Simulation summary

We ran r²SCAN on TiFe2 in P6_3/mmc, hexagonal and found that its volume is 13 Å³ per atom.
We ran r²SCAN+rVV10 on LaCdAsO in P4/nmm and found that its bulk modulus is 73 GPa.
We ran r²SCAN on a (110) slab of CoPd5Si2 in Pmc2_1, orthorhombic and found that its surface energy is 1.5 J/m².
We ran r²SCAN+rVV10 on Te2Se2O3 in P212121 and found that its net moment is 0.0 μB per atom.
We ran r²SCAN on In2RuTaO8 in P2/c and found that its net moment is 0.0 μB per atom.
We ran r²SCAN on Y2Ge3N4 in P-42_1m, tetragonal and found that its density is 5.48 g/cm³ and its cohesive energy is 5.11 eV/atom.
We ran r²SCAN on cubic antiperovskite Ca3SnO and found that its volume is 22 Å³ per atom. Measurements on Ca3SnO (Pm-3m) find a volume of 22.59 Å³/atom (diffraction).
We ran r²SCAN+rVV10 on Sn3O5Te in P-1, triclinic and found that its energy of formation is -1.6 eV per atom.
We ran r²SCAN on Ca3Sb in Cmcm and found that its energy of formation is -0.7 eV per atom.
When Ti4Mn2Ge5 in Ibam, orthorhombic is calculated with r²SCAN, the density is 6.64 g/cm³, the energy above competing phases is 16 meV/atom, the cohesive energy is 4.60 eV/atom and the states at Fermi level is 0.50 per eV per atom.
We ran GGA-PBEsol on Nb2Mn2Al in C2/m, monoclinic and found that its density is 7.67 g/cm³, its energy above competing phases is 37 meV/atom and its states at Fermi level is 0.89 per eV per atom.
When Sr2NiIrO6 in C2/m, monoclinic is calculated with r²SCAN+U, the calculated least direct gap is 0.77 eV.
When Pb7C2 in Pmma, orthorhombic is calculated with r²SCAN, the net moment is 0.0 μB per atom.
We ran r²SCAN on TiFeCoSi in Fm-3m and found that its bulk modulus is 211 GPa.
When a (001) slab of ZrSnSe3 in Pnma, orthorhombic is calculated with r²SCAN, the ionization potential is 5.4 eV.
We ran r²SCAN on TiNb3B8 in P6/mmm, hexagonal and found that its net moment is 0.0 μB per atom.